Task: estimate the LDA result for neutral antisite Cu on the Al sublattice (CuAl) in AlCu3 [Pmmn, orthorhombic] (32-atom cell, Al-rich) (remark: doubtful: it includes the strain energy of another functional's geometry).
Answer: E_f 1.23 eV

Task: estimate the GGA-PBEsol result for the (100) face of ZrGeTe [P4/nmm, tetragonal] (9.6 Å film) (remark: doubtful: it includes the strain energy of another functional's geometry).
Answer: surface energy γ 1.35 J/m^2

Task: estimate the GGA-PBE result for SnGe5 [P3m1, trigonal].
Answer: density of states N(E) averaged over approximately EF ± 0.2 eV 0.063 states/eV per atom

Task: estimate the GGA-PBE result for GeSi3C3Sn [Pm, monoclinic].
Answer: density of states N(E) averaged over approximately EF ± 0.4 eV 0.116 states/eV per atom

Q: What does PBE+D3(BJ) give for a neutral In-on-Se antisite (site 1 of 2) in epsilon-InSe [P-6m2] (under -2% of biaxial strain in the (0001) plane, 32-atom cell)?
A: The average nearest-neighbor outward relaxation at the defect site is -0.122 Å and the largest displacement of a host atom is 0.127 Å.

Task: estimate the PW91 result for a film, in (001) orientation, of Al3Ru2 (about 7 Å thick, with Cu for the outermost Al).
Answer: density of states N(E) averaged over approximately EF ± 0.2 eV 1.071 states/eV per atom

Q: What does GGA-PBE give for Zn on the Cu site (ZnCu) in ordered CuAl0.5Ga0.5O2 [P-3m1, trigonal] (1 in 8)?
A: The ΔE_sub is 0.53 eV.

Q: What does GGA-PBEsol give for the neutral N vacancy (VN) (next to 6 Mo) in Mo3NbN4 [P-6m2, hexagonal] (32-atom cell, from the pure elements)?
A: The E_f is 1.81 eV.

Q: What does PET-MAD-S 1.6 (machine-learned potential) give for PbHfSi4N8 [R3m, rhombohedral]?
A: The ΔHf is -0.61 eV atom⁻¹.

Task: estimate the r²SCAN result for neutral antisite W on the vanadium sublattice (W_V) in W2VN3 [R32, rhombohedral] (24-atom cell, from the pure elements) (remark: doubtful: it includes the strain energy of another functional's geometry).
Answer: E_f 3.19 eV

Task: estimate the MACE-MPA-0 (machine-learned potential) result for Li4ClF3 [Pm-3m] (remark: doubtful: the cell and its end members may not have kept one structure).
Answer: alloy formation enthalpy from the Fm-3m parent compounds LiF and LiCl 157.2 meV atom⁻¹

Q: What does GGA-PBE give for WMoTaZrSi8 [P2, monoclinic] (remark: doubtful: it includes the strain energy of another functional's geometry)?
A: The alloy formation enthalpy from the C222 parent compounds ZrTaW2Si8 and ZrTaMo2Si8 is -0.360 meV atom⁻¹.

Q: What does GGA-PBEsol give for the (10-11) face of Au2Ni3 [R-3m, rhombohedral] (4.7 Å film)?
A: The computed band gap is 0.00 eV.

Task: estimate the GGA-PBEsol result for N substituting for C (site 4 of 6) in MoSiC2 [P3m1] (1 in 24).
Answer: ΔE_sub -1.78 eV

Q: What does LDA give for AlB2-type MnB2 [P6/mmm]?
A: The density of states N(E) averaged over approximately EF ± 0.4 eV is 0.314 states/eV per atom and the highest spin moment of any atom is 2.082 Bohr magnetons.
Experimentally, it has an ordered moment of 2.6 μB (powder, for Mn, neutron diffraction).

Task: estimate the HSEsol result for the (100) face of naumannite (silver selenide) (4.5 Å film).
Answer: valence band maximum below the vacuum level 6.12 eV

Q: What does PBE+D3 give for neutral antisite As on the Ga sublattice (AsGa) in ordered GaAs0.75P0.25 [P-43m, cubic] (32-atom cell, from the pure elements) (remark: doubtful: it includes the strain energy of another functional's geometry)?
A: The E_f is 2.19 eV.

Task: estimate the RPBE result for Cs2AgInCl6 double perovskite [Fm-3m].
Answer: ΔHf -1.62 eV atom⁻¹

Q: What does r²SCAN give for the (110) face of ordered SrSe0.5S0.5 [P4/mmm, tetragonal] (12.4 Å film)?
A: The valence band maximum below the vacuum level is 4.77 eV.

Q: What does r²SCAN give for Ru2Fe4Co5Ni [I4/mmm] (remark: doubtful: it includes the strain energy of another functional's geometry)?
A: The alloy formation enthalpy from the P4/mmm parent compounds RuFe2Ni3 and RuFe2Co3 is 142.0 meV atom⁻¹.

Task: estimate the optB88-vdW result for the (110) face of NiPtRu2 [Pmmm, orthorhombic] (8.7 Å film).
Answer: density of states N(E) averaged over approximately EF ± 0.2 eV 1.685 states/eV per atom

Task: estimate the r²SCAN result for the (10-10) face of ZrTa2N3 [P-62m, hexagonal] (9.2 Å film).
Answer: surface energy γ 3.02 J/m^2

Task: estimate the r²SCAN result for a neutral Pt-on-Ge antisite in Pt4GeSi [C2/m] (24-atom cell).
Answer: density of states N(E) averaged over approximately EF ± 0.4 eV 0.384 states/eV per atom

Task: estimate the rev-vdW-DF2 result for VHfTe4 [P2/m, monoclinic].
Answer: V/N 27.4 Å^3/atom

Task: estimate the GGA-PBEsol result for PtNiGeSi [Pmc21].
Answer: unit-cell parameter a 3.516 Å, lattice parameter b 5.894 Å, lattice constant c 5.414 Å, ρ 10.49 g cm⁻³, ⟨dNN⟩ 2.342 Å and minimum interatomic distance 2.331 Å

Task: estimate the GGA-PBEsol result for the (100) face of zirconia [P42/nmc, tetragonal] (10.8 Å film).
Answer: computed band gap 3.46 eV
Experiment gives bulk ZrO2 (tetragonal, P42/nmc) a band gap of 5.8 eV.

Q: What does GGA-PBEsol give for Al on the Ge site (AlGe) in a sheet of ordered Sn0.5Ge0.5S0.5Se1.5 (25% Al) (remark: doubtful)?
A: The cell spin magnetic moment is 0.168 Bohr magnetons and the highest spin moment of any atom is 0.011 Bohr magnetons.

Task: estimate the revPBE+D3(BJ) result for a free-standing 2D crystal of InSbTe3 [R3m, rhombohedral] (1 layer) (remark: doubtful).
Answer: valence band maximum below the vacuum level 5.11 eV

Q: What does LDA give for a neutral Cr vacancy (6-fold site) in CuCrOS [Pm] (32-atom cell, from the pure elements) (remark: doubtful: it includes the strain energy of another functional's geometry)?
A: The E_f is 1.86 eV.

Q: What does PBE+D3(BJ) give for zinc-blende gallium arsenide (remark: doubtful: it includes the strain energy of another functional's geometry)?
A: The ΔHf is -0.30 eV atom⁻¹.
In experiments on it, the formation enthalpy is -17 kcal/mol (298 K).

Q: What does GGA-PBEsol give for a film, in (110) orientation, of AgAu5 (about 8 Å thick ({210} on the underlying cubic axes), with Pt for the outermost Au)?
A: The ⟨dNN⟩ is 2.702 Å, the thickness t measured between outermost atomic centres is 6.691 Å and the minimum distance d_min from a substitution site to any atom in the rest of the slab is 2.644 Å.

Task: estimate the rev-vdW-DF2 result for Sb3Ga3P2As4 [Cm, monoclinic].
Answer: ΔHf -0.06 eV atom⁻¹